Computed values

| compound | space group | system | measured | theory | remark | result |
|---|---|---|---|---|---|---|
| Th₂Hg(312) | #140 | - | - | r2SCAN+rVV10 | - | surface energy 1.36 J/m² |
| NdMn2Si2 | I4/mmm | - | volume 17.17 Å³/atom (diffraction) | r2SCAN | - | volume 17.8 Å³ per atom |
| InSb₄Te₇ | #164 | - | - | r2SCAN+rVV10 | - | calculated band gap 0.00 eV |
| CuGaSnSe₄ | #82 | - | - | a fit to the RPA's screening (on r2SCAN's bands) | - | inverse range of the screening 1.19 Å⁻¹ |
| TlBa₂NbO₆(100) | #12 | - | - | r2SCAN | - | surface energy 1.03 J/m² |
| Ni₂ZrGe | #62 | - | - | r2SCAN | - | volume 14.3 Å³ per atom |
| LiTlSe | P4/nmm | - | - | r2SCAN+rVV10 | with spin-orbit coupling | energy above competing phases 42 meV/atom |
| Zr₂ZnN | #194 | - | - | r2SCAN, from the optical spectrum | - | plasma energy of the free electrons 3.81 eV |
| ScAuAl2 | Cmcm | - | - | r2SCAN, from the Fermi surface | - | mean plasma frequency 3.60 eV |
| SiAs₄Se₈ | #216 | - | - | HSE06 | - | calculated band gap 1.03 eV |
| Au₂SnF₈ | #2 | - | - | r2SCAN+rVV10 | - | density 7.05 g/cm³; energy above competing phases 23 meV/atom; cohesive energy 3.41 eV/atom |
| zinc orthosilicate-III | #62 | - | Zn2SiO4 (R-3): volume 12.52 Å³/atom (diffraction) | r2SCAN+rVV10, at 300 K with vibrations | - | volume at 300 K with vibrations by r2SCAN 12.28 Å³ per atom |
| LaMgSnH | #129 | - | - | HSE06 with spin-orbit coupling | - | distance between the Fermi level and the nearest Weyl or Dirac point by HSE06 0.01 eV; separation of the Weyl points nearest the Fermi level by HSE06 0.00 Å⁻¹; least gap on a sphere around the nearest Weyl or Dirac point by HSE06 0.028 eV; log10 of the conduction electrons per cm³ at 300 K by HSE06 19.9 |
| InAsO₃ | #160 | - | - | r2SCAN+rVV10 | - | bulk modulus 92 GPa |
| ScNiSi | #62 | - | - | phonons alone in r2SCAN, at 300 K | - | mean free path of electrons at 300 K in r2SCAN 5.3 nm |
| C15 YCo₂(100) | - | - | - | r2SCAN | - | work function 3.09 eV |
| Pr₃Cu₄Si₄(013) | #71 | - | - | r2SCAN | - | surface energy 1.44 J/m² |
| Bi₄As₂Se₃ | #164 | - | - | r2SCAN | - | density 7.81 g/cm³; energy above competing phases 34 meV/atom; cohesive energy 2.71 eV/atom |
| Sc₂SbSe | #59 | - | - | the Boltzmann equation for a metal (on r2SCAN's electron-phonon coupling, with PBEsol's spin-orbit correction) | - | mean free path of electrons at 300 K in r2SCAN, with any correction for spin-orbit coupling 8.9 nm; phonon-limited resistivity at 300 K in r2SCAN, with any correction for spin-orbit coupling 25.00 μΩ cm; resistivity at 300 K of a square wire 8 nm wide in r2SCAN, with any correction for spin-orbit coupling 31.7 μΩ cm; Drude lifetime of the electrons at 300 K 18.1 fs; ratio of the highest to the lowest resistivity by direction in r2SCAN, with any correction for spin-orbit coupling 1.94; phonon-limited resistivity at 300 K along the best direction in r2SCAN, with any correction for spin-orbit coupling 17.76 μΩ cm |
| Ba₃ZnO₄ | #62 | - | - | r2SCANh | - | calculated band gap 4.28 eV |
| chalcopyrite zinc tin diphosphide | #122 | - | thermal conductivity 4.2 W/(m K) (polycrystal, 300 K, flash thermal diffusivity) | r2SCAN+rVV10 | - | lattice thermal conductivity along a at 300 K by the Boltzmann equation in r2SCAN 39.94 W/(m K); lattice thermal conductivity along b at 300 K by the Boltzmann equation in r2SCAN 39.94 W/(m K); lattice thermal conductivity along c at 300 K by the Boltzmann equation in r2SCAN 41.02 W/(m K); free path beyond which half of the heat is carried at 300 K by the Boltzmann equation in r2SCAN 436.0 nm; mean lattice thermal conductivity with one isotope of each element at 300 K by the Boltzmann equation in r2SCAN 46.40 W/(m K); share of the heat-carrying phonons' scattering that is by four-phonon collisions at 300 K by the Boltzmann equation in r2SCAN 15.7 % |
| Sc₂Zn | #139 | - | - | vdW-DF3-opt2 | - | density 4.23 g/cm³; energy above competing phases 55 meV/atom; states at Fermi level 1.57 per eV per atom |
| YNiC2 | Amm2 | - | - | PBEsol | - | energy of formation -0.41 eV per atom |
| Fe4Ir | I4/m | - | - | phonons alone in PBEsol, with the spins held in order, at 300 K | - | phonon-limited mean free path of electrons at 300 K 7.5 nm; phonon-limited resistivity at 300 K 15.47 μΩ cm |
| orthorhombic Ca₃Mn₂O₇ | #36 | - | - | Boltzmann equation in the hybrid HSE06 | - | share of the lattice thermal conductivity that is tunnelling between modes at 300 K by the Boltzmann equation in HSE06 17.02 %; mean width of the phonons, as a share of their frequency, at 300 K by the Boltzmann equation in HSE06 2.39 % |
| La₂GaSi | #11 | - | - | r2SCAN, with independent particles | - | film's extinction coefficient k at 365 nm 2.53; film's refractive index n at 365 nm 2.21 |
| LaOSe | Cmce | - | - | r2SCAN+rVV10 | - | bulk modulus 91 GPa |
| Ti5Si3 | P63/mcm | (10-12) surface | Ti5Si3 (P63/mcm): work function 3.71 eV | r2SCAN | - | work function 4.08 eV |
| Ba₂CaGe₂N₂ | #11 | - | - | r2SCAN | - | phonon-limited resistivity at 300 K along the best direction 17.94 μΩ cm |
| ullmannite-type PdSbS | - | gap: HSE06, wavelength: 193, period: 100, width: 30, height: 150 | - | Meep, on PBEsol | - | wire-grid extinction ratio at 193 nm 22.3 dB; wire-grid transmittance at 193 nm 28 % |
| CdIn₂Se₄ (cadmium indium selenide) | #121 | - | - | AMSET without the carriers' screening of phonons (r2SCAN's bands fitted to HSE06's, with spin-orbit coupling) | - | share of polar phonons in the pure crystal's scattering of holes at 600 K 93 %; ratio of the best axis's peak power factor with holes at 600 K by AMSET to the worst axis's at that doping 1.3; peak power factor with holes at 600 K by AMSET along the best axis 9.3 μW/(cm K²); conductivity with 10¹⁹ holes per cm³ at 600 K by AMSET 15 S/cm; mobility with 10¹⁹ holes per cm³ at 600 K by AMSET 9 cm²/(V s) |
| orthorhombic MgSiN2 | Pna21 | (100) surface | - | r2SCAN+rVV10 | - | ionization potential 4.95 eV |